| formula | symmetry | case | theory | remark | calculated bandgap [eV] | experiment |
|---|---|---|---|---|---|---|
| Mg5Zn4 | No. 139 | - | HSE06 | - | 0.0 | - |
| CsRbCa2H6 | No. 225 | - | LDA | - | 2.8 | - |
| Ca2Ir2InSn3 | Cm | (010) surface, 6.5 Å film | r2SCAN | - | 0.0 | - |
| SrPdCuGe2 | I-4m2 | (100) surface, 4.3 Å film | HSE12 | - | 0.0 | - |
| Mg3RhCu2 | - | (110)-oriented slab, about 9 Å thick, with In for the outermost Mg | r2SCAN | - | 0.0 | - |
| MgGa2Te4 | No. 166 | 2D sheet, 1 layer | HISS | - | 1.2 | - |
| Al2B2PSb3 | No. 1 | - | HSE06 | - | 0.6 | - |
| CaPtSn | P-62m | (10-10) surface, 12.7 Å film | HSE06 | - | 0.0 | - |
| Sc2Al3Ge2 | - | (100)-oriented slab, about 10 Å thick (on the ordered crystal's own axes) | mBEEF | - | 0.0 | - |
| HfTi2Se6 | No. 162 | 2D sheet, 1 layer | HSEsol | - | 0.5 | - |
| Ta5Cu | No. 12 | - | optB88-vdW | - | 0.0 | - |
| Ni8InSn2(001) surface | No. 71 | 16.4 Å film | HISS | - | 0.0 | - |
| YbPt2B(11-20) surface | No. 180 | 6.2 Å film | HSE06 | - | 0.0 | - |
| Ta3Al | - | (010) film, about 10 Å thick (on the ordered crystal's own axes), with In for the outermost Al | HSE12 | - | 0.0 | - |
| Pd2PtZn2O8 | No. 12 | - | LMBJ | - | 2.0 | - |
| NbS2 | No. 166 | - | PBEsol+DMFT | - | 0.0 | NbS2 (phase not stated): band gap 0 eV (a metal, no gap) |
| Cu2Si(10-10) surface | No. 189 | 9.9 Å film | PBEsol | - | 0.0 | - |
| NaAlP2Se6 | No. 5 | 2D sheet, 2 layers | HSE12 | doubtful: differences from other cells or methods may come from unequal k-meshes, smearings or other settings | 3.4 | - |
| MgAsTe2Br | C2/m | - | HSE06 | - | 1.3 | - |
| ordered GaSe0.375S0.625 | No. 8 | - | HSE06+D3(BJ) | - | 2.1 | - |
| Na2PtC6N6 | No. 162 | - | HSE06 | - | 7.2 | - |
| orthorhombic YInO3(001) surface | - | 5.5 Å film | r2SCAN | - | 2.5 | bulk YInO3 (P63cm): band gap 3.8 eV (powder, diffuse reflectance edge) |
| Co2C | Pnnm | - | PBEsol+DMFT | - | 0.0 | - |
| Pd2CuIn(11-20) surface | No. 156 | 5.8 Å film | r2SCAN | - | 0.0 | - |
| Na3BrI2(001) surface | No. 71 | 13.3 Å film | HSE06 | - | 4.1 | - |
| ordered Mg0.2Zn0.8Sc(110) surface | No. 123 | 9.3 Å film | PBEsol | - | 0.0 | - |
| InGa4As4Sb(100) surface | No. 44 | 4.1 Å film | HSE06 | - | 1.6 | - |
| Sc4Se3STe2 | No. 8 | - | HSE06 | - | 0.9 | - |
| La3Ni2Si3 | No. 63 | - | HSE06 | - | 0.0 | - |
| CoCu3Sn6 | No. 156 | - | PBEsol | - | 0.0 | - |
| WMoIrAg(100) surface | No. 51 | 8.9 Å film | PBEsol | - | 0.0 | - |
| Li2TlMnBr6(100) surface | No. 2 | 15.6 Å film | HSE06 | doubtful: the cells may differ in a second way, such as a distortion that only some of them made, so their differences needn't come from the stated change | 1.0 | - |